First-principles data

Crystal  Symmetry  Case  Functional  Remark  Result  measured
orthorhombic yttrium scandium selenide (YScSe3)  #62  -  r2SCAN meta-GGA  -  modulus of rigidity 32 GPa; Young's modulus E 84 GPa  -
monoclinic cesium chromium telluride (CsCr2Te4)  #10  -  r2SCAN meta-GGA  -  atomic volume 35 A^3/atom  -
orthorhombic uranium cobalt silicide (U3Co2Si7)  #65  -  r2SCAN meta-GGA  -  energy width of the hyperbolic regime 0.00 eV; C* 2; L* value 77.5; redness (a*) 0.00; b* 2; minimum plasma energy over polarizations 1.15 eV  -
Ni2In3  P-3m1  -  r2SCAN meta-GGA  -  magnetic moment 0.0 μB per atom  -
orthorhombic TaW intermetallic  #65  -  the bands' velocities (r2SCAN, with PBEsol's spin-orbit correction)  -  ω_p (r2SCAN + SOC correction, if any) 7.48 eV  -
CuInTe2  I-42d  -  DD-r2SCANH with spin-orbit coupling  -  smallest vertical gap relative to the band gap E_g, both from DD-r2SCANH 0.00 eV  -
hexagonal LaPd5 intermetallic  #191  -  r2SCAN meta-GGA  -  middle principal plasma frequency normalised by the highest 0.82; integrated solar absorptance A_sol of an optically flat surface 40 %; visible light transmission (VLT) at 10 nm film thickness 21 %; −Re(ε)/Im(ε) at a wavelength of 633 nm 0.10; 633 nm reflectivity 59 %; reflectivity difference ΔR between polarisations at λ = 633 nm 8 points  -
MgGeTeO6  P-31c  -  r2SCAN meta-GGA  -  κ_L along a at 300 K (BTE, r2SCAN) 14.70 W/m-K; b-axis lattice thermal conductivity at 300 K from the Boltzmann transport equation with r2SCAN 14.70 W/m-K; κ_ph ∥ c (300 K, BTE, r2SCAN) 6.35 W/m-K; mean free path above which phonons carry half of the heat at 300 K (Boltzmann transport, r²SCAN) 44.3 nm; direction-averaged phonon thermal conductivity of the isotopically pure crystal at 300 K from the Boltzmann transport equation with r2SCAN 12.32 W/m-K; fractional four-phonon contribution to the inverse lifetime of heat-carrying phonons at 300 K from Boltzmann transport theory at the r2SCAN level 3.4 %  -
hexagonal magnesium niobium nitride (MgNb2N3)  #193  -  r2SCAN meta-GGA  -  E_f -1.4 eV atom⁻¹  -
(111) C54 Si2Ti surface  #70  -  DFT (PBEsol)  -  vacuum work function 4.5 eV  Si2Ti (Fddd): work function 4.53 eV (photoemission in ultrahigh vacuum)
tetragonal magnesium cadmium zinc telluride (MgCdZn2Te4)  #82  (103) face  r2SCAN meta-GGA  -  surface energy σ 0.5 J/m^2  -
cubic perovskite AlLaO3  -  -  a photodiode's simulation (drift-diffusion, with HSE06's gap and AMSET on r2SCAN's bands)  for evenly absorbed light, since the calculation absorbs none  bandwidth (BW) as a photodiode 3.60 GHz; saturation current density J_sat 2882.2 A/cm²  -
AgCu2AsTe4  I-42m  -  Boltzmann equation in r2SCAN  without scattering by electrons  ratio of the largest to the smallest principal lattice thermal conductivity at 300 K calculated with r2SCAN 1.37; r2SCAN phonon thermal conductivity κ_ph in the direction of poorest heat conduction at 300 K 2.14 W/m-K; directionally averaged lattice thermal conductivity κ_L at 300 K from the r2SCAN phonon BTE 2.67 W/m-K  -
triclinic B4FeLi4Mn3O12  #1  -  r2SCAN+U  -  modulus of rigidity 44 GPa; Young's modulus E 116 GPa  -
rhombohedral Bi2Se3  #166  temperature: 300  Boltzmann equation in the hybrid HSE06+D3  -  mean phonon thermal conductivity at 300 K from Boltzmann transport with the HSE06 hybrid functional 2.47 W/m-K; lowest directional lattice thermal conductivity at 300 K from the Boltzmann transport equation with HSE06 1.34 W/m-K; ratio of largest to smallest principal lattice thermal conductivity at 300 K from the phonon Boltzmann equation at the HSE06 level 2.26; HSE06 mean relative line width of the phonon modes at 300 K from the Peierls-Boltzmann equation 2.80 %; relative coherence contribution to the lattice thermal conductivity at 300 K (BTE, HSE06) 6.00 %  thermal conductivity 2.4 W/(m K) (298 K)
triclinic F2O8P2SrV2  #1  -  r2SCAN+U  the magnetic order is undecided  magnetic moment 0.3 μB per atom  -
tetragonal scheelite BiO4V  -  -  r2SCAN meta-GGA  -  atomic volume 13 A^3/atom  BiO4V (Pbcn): volume 13.51 Å³/atom (diffraction)
tetragonal GeIn2Te  #122  -  r2SCAN meta-GGA  -  κ_L along a at 300 K (BTE, r2SCAN) 5.70 W/m-K; b-axis lattice thermal conductivity at 300 K from the Boltzmann transport equation with r2SCAN 5.70 W/m-K; κ_ph ∥ c (300 K, BTE, r2SCAN) 5.15 W/m-K; mean free path above which phonons carry half of the heat at 300 K (Boltzmann transport, r²SCAN) 100.7 nm; direction-averaged phonon thermal conductivity of the isotopically pure crystal at 300 K from the Boltzmann transport equation with r2SCAN 5.58 W/m-K; fractional four-phonon contribution to the inverse lifetime of heat-carrying phonons at 300 K from Boltzmann transport theory at the r2SCAN level 20.0 %  -
monoclinic barium copper chloride (BaCuCl3)  #14  -  AMSET without the carriers' screening of phonons (r2SCAN's bands fitted to HSE06's, with spin-orbit coupling)  -  electron mobility at 900 K (AMSET) 1 cm²/(V s); peak n-type thermoelectric power factor S²σ at 900 K from AMSET 0.5 μW/(cm K²); Seebeck coefficient calculated with AMSET at 900 K and an electron concentration of 10¹⁹ cm⁻³ -378 μV/K; zT_max (n-type, 900 K, assumed κ_lat) 0.04; AMSET-calculated n-type mobility at 900 K along the axis with the second-highest mobility 1 cm²/(V s); polar optical phonon scattering rate of electrons in the pure crystal at 900 K 1288.1 per ps  -
CdAlSbSe  R3m  -  HSE06 hybrid DFT  -  magnetic moment 0.0 μB per atom  -
CInNb2 MAX phase  -  -  r2SCAN meta-GGA  -  modulus of rigidity 104 GPa; Young's modulus E 259 GPa  -
monoclinic indium tin telluride (In4SnTe7)  #7  -  G0W0@r2SCAN (with r2SCAN's spin-orbit coupling added)  -  theoretical minimum direct band gap (G0W0+SOC) 1.86 eV; theoretical energy of the minimum direct gap above E_g in G₀W₀ with SO coupling 0.00 eV  -
tetragonal zirconium niobium nitride (ZrNbN)  #129  (110) face  DFT (PBEsol)  -  surface energy σ 2.0 J/m^2  -
monoclinic sodium bismuth oxide (Na3BiO4)  #13  -  AMSET (on r2SCAN's bands)  -  electron mobility in the photodiode 42.4 cm²/(V s); mobility μ_p of holes in the photodiode material 1.0 cm²/(V s)  -